Simulation summary

monoclinic Li2MgBeH6 [P21/m]; r2SCAN meta-GGA; V/N: 8 Å³ per atom
cubic Cs2AgTcCl6 [Fm-3m]; r2SCAN+rVV10; V/N: 27 Å³ per atom
tetragonal Zr2Ni9Pt [P-4m2]; r2SCAN meta-GGA; V/N: 12 Å³ per atom
KSc(SO4)2 [R3]; PBE0; V/N: 15 Å³ per atom
orthorhombic K3CoO2(O2) [Pmmm]; HSE06 hybrid DFT; V/N: 21 Å³ per atom
Nb2OsB2 [P4/mnc]; DFT (PBE); V/N: 12 Å³ per atom
tetragonal Pt5AlP [P4/mmm]; r2SCAN meta-GGA; V/N: 15 Å³ per atom
NiOsAs4 [P2/m]; r2SCAN meta-GGA; V/N: 17 Å³ per atom
UNpMoB6 [Pbam]; r2SCAN meta-GGA; V/N: 11 Å³ per atom
Y2MnO4 [I4/mmm]; r2SCAN+U; V/N: 13 Å³ per atom
monoclinic Gd2LuAlS6 [P21/c]; r2SCAN meta-GGA; V/N: 21 Å³ per atom
CsFeO2 [Cc]; r2SCAN+U+rVV10; V/N: 18 Å³ per atom
monoclinic Sr2LaSbO6 [P21/c]; r2SCAN meta-GGA; V/N: 15 Å³ per atom
Ca3Zn6Ga2N8 [P3m1]; r2SCAN meta-GGA; V/N: 12 Å³ per atom
Ag2Br3 [P-1]; HSEsol; V/N: 27 Å³ per atom
β-Zr2N2S; r2SCAN meta-GGA; V/N: 15 Å³ per atom; vs measured: volume 14.47 Å³/atom (diffraction)
triclinic Li9V15O32 [P-1]; r2SCAN+U; V/N: 10 Å³ per atom
Cs2AuBi [Cmme]; r2SCAN+rVV10; V/N: 44 Å³ per atom
Fe2IrH [P-3m1]; r2SCAN meta-GGA; V/N: 10 Å³ per atom
tetragonal Mn2Co3NiGe2 [P-4m2]; r2SCAN meta-GGA; V/N: 12 Å³ per atom
LiGe [I41/amd]; r2SCAN meta-GGA; V/N: 16 Å³ per atom; vs measured: LiGe (I41/a): volume 17.23 Å³/atom (293 K, diffraction)
monoclinic ordered Sn0.5Ge0.5S [P21/c]; r2SCAN+rVV10; V/N: 23 Å³ per atom
cubic Hf3Ni3Bi4 [I-43d]; r2SCAN meta-GGA; V/N: 20 Å³ per atom
monoclinic KV2O3 [Cm]; r2SCAN+U; V/N: 12 Å³ per atom